Computed values

At the PBEsol level, a nanosheet of BiSbSe$_{3}$ (remark: doubtful) shows an IP of 5.68 eV.
At the r2SCAN level, Bi$_{2}$Se$_{3}$ (100) in Pnma, #62 (17.5 Å thick film) shows an electron affinity (EA) of 4.23 eV.
According to RPBE, a nanosheet of InCrFe$_{2}$O$_{4}$Cl$_{4}$ (remark: not the ground state) has a magnetic moment of 0.97 Bohr magnetons per atom.
At the PBEsol level, Mg5In in P-62m shows an a of 5.528 angstrom, a c-axis lattice parameter of 5.063 angstrom, a volumetric mass density of 2.929 g/cm^3, a mean nearest-neighbour distance of 3.128 angstrom and a minimum interatomic distance of 3.125 angstrom.
At the r2SCAN level, an isolated sheet of ordered HfTe0.5Se0.5S shows a ΔE$_{mix}$ vs. isostructural 2D HfSeS and 2D HfTeS of 0.829 meV/atom.
According to r2SCAN+rVV10, N substituting for Ge in Si4GeC3 in P-43m (1 in 4) has a density of states within about 0.4 eV of the Fermi energy of 0.044 states/eV per atom.
At the PBE level, a neutral nickel antisite on the palladium site in PtPdNi$_{2}$Si$_{4}$ in Pm, #6 (32-atom host supercell) shows a density of states within about 0.4 eV of the Fermi energy of 0.310 states/eV per atom.
According to PBE, PdNiGe$_{2}$ (010) in P2$_{1}$/m, #11 (3.6 Å thick film) has a vacuum work function of 4.60 eV.
According to PBE, a (11-20) film of LuLa (about 11 Å thick, with Sc for the outermost La) has a vacuum work function of 3.23 eV.
According to LDA, alpha-MoB (110) (6.6 Å thick film) has a vacuum work function of 5.21 eV.
According to r2SCAN, Cs2Rb2IrCuC4 in P3m1 has a theoretical band gap of 0.90 eV.
According to PBE, a niobium dopant on a tungsten site in TaW$_{2}$ in Fmmm, #69 (biaxial ε$_{∥}$ = -1.2% in (001) ({110} in cubic indices), 4.17% Nb) has a density of states within about 0.4 eV of the Fermi energy of 0.522 states/eV per atom.
At the PBE level, a (100) film of TiO2 (about 9 Å thick, with Te for the outermost O) shows a mean nearest-neighbour distance of 2.048 angstrom, a vertical distance between the top and bottom atoms of 10.98 angstrom and a nearest-neighbor distance between a substituted site and the rest of the film of 2.762 angstrom.
According to HSE06@PBE, a nanosheet of 3R-MoS$_{2}$ in R3m, #160 (2-layer-thick film) has a theoretical band gap of 1.76 eV.
According to HSE06, ordered W$_{0.5}$Mo$_{0.5}$Te$_{2}$ in Pmmn, #59 has a theoretical band gap of 1.18 eV.
At the PBE+D3 level, an iodine dopant on a selenium site in β-GaSe in P6$_{3}$/mmc, #194 (1-in-16 doping, with +2.4% equibiaxial strain parallel to (0001)) (remark: doubtful: the cell isn't fully relaxed) shows a theoretical widest DOS gap near the Fermi level E$_{F}$ of 0.413 eV and a theoretical HOMO-LUMO energy gap ΔE$_{HL}$ of 0.000 eV. As measured, undoped GaSe (P63/mmc) has a band gap of 2.0 eV.